Computed values

With hybrid DFT (HSE06), we obtain for LaAuZn₃ (space group I4mm, #107) (remark: doubtful: it relaxed to a cell whose proportions differ from the given one's by over 8%) a mean atomic volume of 20.6 Å3/atom.
Calculations on GaAlSe₃ (space group R32, #155) with DFT (LDA) yield a mean atomic volume of 20.3 Å3/atom.
With DFT (r2SCAN), we obtain for Ta₂AlC (space group R3m, #160) a mean atomic volume of 14.3 Å3/atom.
With hybrid DFT (HSE06), we obtain for CrSe (space group P6₃/mmc, #194) (remark: not the ground state) a mean atomic volume of 19.3 Å3/atom. In experiments on it, the volume is 17.69 Å³/atom (diffraction).
With r2SCAN+SOC, we obtain for V3TiC2Ge2 (space group P3m1) a mean atomic volume of 12.1 Å3/atom.
With DFT (r2SCAN), we obtain for wurtzite CdTe (space group P63mc) (at 2 GPa) a mean atomic volume of 33.8 Å3/atom. Measurements on CdTe (F-43m) at ambient pressure find a volume of 34.01 Å³/atom (diffraction).
Calculations on Zn2AsI (space group I-42d) with SevenNet-0 (machine-learned potential) yield a mean atomic volume of 28.7 Å3/atom.
With DFT (PBEsol), we obtain for NaLiSn2Br6 (space group R3) a mean atomic volume of 30.3 Å3/atom.
Calculations on ordered Sn₀.₅Ge₀.₂Si₀.₃ (space group Imm2, #44) with PET-MAD-S 1.6 (machine-learned potential) yield a mean atomic volume of 27.8 Å3/atom.
With DFT (r2SCAN), we obtain for SrYAgSe₃ (space group Cmcm, #63) a mean atomic volume of 25.8 Å3/atom.
Calculations on BaIr₂B₂ (space group Fddd, #70) with HSE12s yield a mean atomic volume of 15.8 Å3/atom.
With rev-vdW-DF2, we obtain for Na₂CaHfTe₄ (space group P2/m, #10) (-0.8% biaxial strain in the (001) plane) a mean atomic volume of 29.8 Å3/atom.
Calculations on AuAsS2 (space group Cm) with rev-vdW-DF2 yield a mean atomic volume of 22.7 Å3/atom.
With hybrid DFT (HSE06), we obtain for Na3Nb2BiO9 (space group P-3m1) a mean atomic volume of 12.6 Å3/atom.
Calculations on Cs₂AgAs (space group Cmcm, #63) (+1.5% biaxial strain in the (001) plane) with DFT (r2SCAN) yield a mean atomic volume of 37.6 Å3/atom.
With DFT (PBEsol), we obtain for L21 HfPd₂Sn (-0.8% biaxial strain in the (001) plane) a mean atomic volume of 17.4 Å3/atom.
With MACE-MPA-0 (machine-learned potential), we obtain for ordered Cd₀.₄Zn₀.₆O (space group Cm, #8) a mean atomic volume of 14.0 Å3/atom.
Calculations on Ta₂O₅ (space group C2/m, #12) (+2% biaxial strain in the (100) plane) with SevenNet-0 (machine-learned potential) (remark: doubtful: it relaxed to a cell whose proportions differ from the given one's by over 8%) yield a mean atomic volume of 19.4 Å3/atom. Experiment gives unstrained Ta2O5 (Pmmm) a volume of 12.73 Å³/atom (diffraction).
With MACE-MPA-0 (machine-learned potential), we obtain for CoNi₃ (space group R-3m, #166) a mean atomic volume of 10.9 Å3/atom.
Calculations on ordered Zn₀.₂Hg₀.₈Se₀.₈Te₀.₂ (space group I-4m2, #119) with DFT (PBEsol) yield a mean atomic volume of 28.5 Å3/atom.
With vdW-DF3-opt1, we obtain for K₂GaScO₄ (space group P2/m, #10) a mean atomic volume of 12.8 Å3/atom.
With hybrid DFT (HSE06), we obtain for Ag₂CdVTe₄ (space group I-42m, #121) (-1.5% uniaxial strain along [001]) a mean atomic volume of 32.3 Å3/atom.
Calculations on Ge3Sn3Se2Te4 (space group C2/m) with PET-MAD-S 1.6 (machine-learned potential) yield a mean atomic volume of 28.9 Å3/atom.
With DFT (PBEsol), we obtain for Ti4Co7Ni (space group P2/m) a mean atomic volume of 11.8 Å3/atom.
With DFT (PBEsol), we obtain for KAlO₃ (space group P4mm, #99) a mean atomic volume of 13.8 Å3/atom.
With r2SCAN+D3(BJ), we obtain for TiMo₃S₆Te₂ (space group P3m1, #156) (+3% biaxial strain in the (0001) plane) a mean atomic volume of 20.9 Å3/atom.
With DFT (PBEsol), we obtain for ordered ZnSe₀.₅Te₀.₅ (space group P3m1, #156) a mean atomic volume of 25.1 Å3/atom.
With DFT (PBEsol), we obtain for trigonal silver fulminate (AgNCO) (at 8 GPa) a mean atomic volume of 13.3 Å3/atom. Measurements on AgNCO (R-3) at ambient pressure find a volume of 16.27 Å³/atom (diffraction).
Calculations on Hf₂ZrN (space group Cmmm, #65) (-1.2% uniaxial strain along [010]) with MACE-MPA-0 (machine-learned potential) yield a mean atomic volume of 17.6 Å3/atom.
With DFT (PBEsol), we obtain for Ca₂NF (space group I4₁/amd, #141) a mean atomic volume of 15.0 Å3/atom.
With PET-OMAD-S (machine-learned potential), we obtain for ordered Ta₀.₅Nb₀.₅C (space group Pmmn, #59) a mean atomic volume of 11.0 Å3/atom.
Calculations on ScNbIn (space group I4mm, #107) with DFT (r2SCAN) yield a mean atomic volume of 20.8 Å3/atom.